{"formula": "gamma TiAl", "xc": "GGA-PBEsol", "density of states within about 0.2 eV of the Fermi level [states/eV per atom]": 0.915, "mean Fermi velocity [10⁵ m/s]": 3.679, "shear modulus (Hill average) [GPa]": 70.99, "Young's modulus (Hill average) [GPa]": 178.1, "Poisson's ratio (Hill average)": 0.254, "longitudinal speed of sound in a polycrystal [km/s]": 7.390, "expt.": "TiAl (γ, P4/mmm): shear modulus 75.7 GPa (298 K), Young's modulus 170 GPa (298 K, approximate), Poisson's ratio 0.238"}
{"formula": "In2Sc3P5", "sg": "C2/m, no. 12", "xc": "r2SCAN meta-GGA", "density of states within about 0.4 eV of the Fermi level [states/eV per atom]": 0.175}
{"formula": "Ga3BN4", "sg": "P63mc", "xc": "GGA-PBEsol", "mean lattice thermal conductivity at 300 K [W/(m K)]": 79.18, "lattice thermal conductivity across the c axis at 300 K [W/(m K)]": 74.50, "lattice thermal conductivity along the c axis at 300 K [W/(m K)]": 88.56, "mean lattice thermal conductivity at 300 K with a single isotope of each element [W/(m K)]": 85.81}
{"formula": "Ag3TaSSe3", "sg": "R3m, no. 160", "case": "-0.75% biaxial strain in the (0001) plane", "xc": "GGA-PBEsol", "energy relative to the unstrained cell [meV/atom]": 0.373, "mean in-plane stress, positive in tension [GPa]": -0.259}
{"formula": "YZrP2", "sg": "R-3m", "xc": "PET-MAD-S 1.6 (machine-learned potential)", "formation energy [eV per atom]": -1.70}
{"formula": "K2NbAsO6", "sg": "Fm-3m, no. 225", "xc": "GGA-PBEsol", "bulk modulus [GPa]": 189}
{"formula": "PbHfO3", "sg": "R3m", "case": "at 15 GPa", "xc": "MS-B86bl", "volume [Å³ per atom]": 13.2, "expt.": "PbHfO3 (Pbam) at ambient pressure: volume 13.97 Å³/atom (diffraction)"}
{"formula": "CdSnSeO6", "sg": "P312, no. 149", "xc": "LDA+U", "static dielectric constant": 12.2}
{"formula": "Ga2BP3", "sg": "Cmc2_1, no. 36", "xc": "r2SCAN meta-GGA", "remark": "without LO-TO splitting", "highest zone-center phonon frequency [cm⁻¹]": 697}
{"formula": "BaSr3Ni4Si4", "sg": "I4mm", "xc": "r2SCAN meta-GGA", "lowest optical phonon at the zone centre (negative if imaginary) [cm⁻¹]": 73.94}
{"formula": "NbHfC", "sg": "P3m1, no. 156", "xc": "HSE06 hybrid DFT", "density of states within about 0.2 eV of the Fermi level [states/eV per atom]": 0.824, "mean Fermi velocity [10⁵ m/s]": 3.266}
{"formula": "In2C3N6", "sg": "C2/m, no. 12", "xc": "GGA-PBEsol", "elastic Debye temperature [K]": 393.4}